DFT results

formula	symmetry	case	experiment	theory	remark	result
wurtzite gallium(III) antimonide	-	ε_biax = -2% in the (10-10) plane	-	PET-OMAD-S (machine-learned potential)	-	average volume per atom 28 Å³/atom
bismuth antimonate	#14	-	BiSbO4 (C2/c): highest zone-centre phonon = 783 cm⁻¹ (powder, Raman)	SevenNet-0 (machine-learned potential)	without LO-TO splitting	highest optical phonon frequency at Γ 729 cm^-1
Th2CoN3	Immm	-	-	GGA-PBEsol	-	formation energy from the elements -1.4 eV per atom
SrSc2PbO6	P4/mmm	-	-	MACE-MPA-0 (machine-learned potential)	-	average volume per atom 14 Å³/atom
KLaSn2O6	#123	-	-	GGA-PBE	doubtful: it includes the strain energy of another functional's geometry	formation energy from the elements -1.9 eV per atom
MgSn5O6	#8	at a pressure of 6 GPa	-	PBE+D3(BJ)	-	average volume per atom 15 Å³/atom
yttrium orthoborate	#221	-	-	MACE-MPA-0 (machine-learned potential)	without LO-TO splitting	highest optical phonon frequency at Γ 606 cm^-1
InGaSbAs	#160	-	-	GGA-PBE	-	average volume per atom 30 Å³/atom